DFT results

Q: What does AM05 give for Si5 Sn1 (space group P6̄m2) (remark: doubtful: it includes the strain energy of another functional's geometry)?
A: The energy of formation is 0.11 eV per atom.

Q: What does revPBE give for PtAg3 (space group P2/m) (remark: doubtful: it includes the strain energy of another functional's geometry)?
A: The energy of formation is 0.04 eV per atom.

Q: What does MACE-MPA-0 (machine-learned potential) give for ordered Zr₀.₂Hf₀.₈N (space group I4/m)?
A: The energy of formation is -1.81 eV per atom.

Q: What does DFT (LDA) give for ordered Mg₀.₅Hg₀.₅O (space group P3m1)?
A: The energy of formation is -1.50 eV per atom.

Task: estimate the DFT (PBE) result for icosahedral boron arsenide (B₆As).
Answer: energy of formation -0.17 eV per atom

Task: estimate the revPBE result for Ag3 In3 Pb1 Sb1 (space group Pm) (remark: doubtful: it includes the strain energy of another functional's geometry).
Answer: energy of formation 0.05 eV per atom

Task: estimate the DFT (PBEsol) result for Al1 N3 W2 (space group Immm).
Answer: energy of formation -0.60 eV per atom

Task: estimate the MACE-MPA-0 (machine-learned potential) result for Cu2 O1 Se1 (space group P6̄m2).
Answer: energy of formation -0.18 eV per atom

Q: What does PW91 give for lutetium niobate (LuNbO₄) (space group P2₁)?
A: The energy of formation is -3.25 eV per atom.

Q: What does DFT (PBE) give for Mn1 Na2 O3 (space group C2/m) (remark: not the ground state)?
A: The energy of formation is -1.74 eV per atom.

Task: estimate the DFT (PBEsol) result for O6 Sn1 Sr2 Zr1 (space group P4mm).
Answer: energy of formation -2.85 eV per atom

Q: What does SevenNet-l3i5 (machine-learned potential) give for Sc2BN3 (space group P-3m1)?
A: The energy of formation is -0.72 eV per atom.

Task: estimate the PBE+D4 result for zinc-blende CdS (space group F-43m).
Answer: energy of formation -0.69 eV per atom
When CdS (F-43m) is measured, the formation enthalpy is -147.6 kJ/mol (powder, 298 K, oxide melt drop solution calorimetry).

Task: estimate the DFT (PBEsol) result for Ni2 Pd1 Ru2 Si10 (space group R3m).
Answer: energy of formation -0.39 eV per atom

Q: What does DFT (PBE) give for N2 O1 Ti2 (space group Cmc2₁)?
A: The energy of formation is -1.88 eV per atom.

Task: estimate the DFT (r2SCAN) result for Cd2STe (space group P4/mmm).
Answer: energy of formation -0.45 eV per atom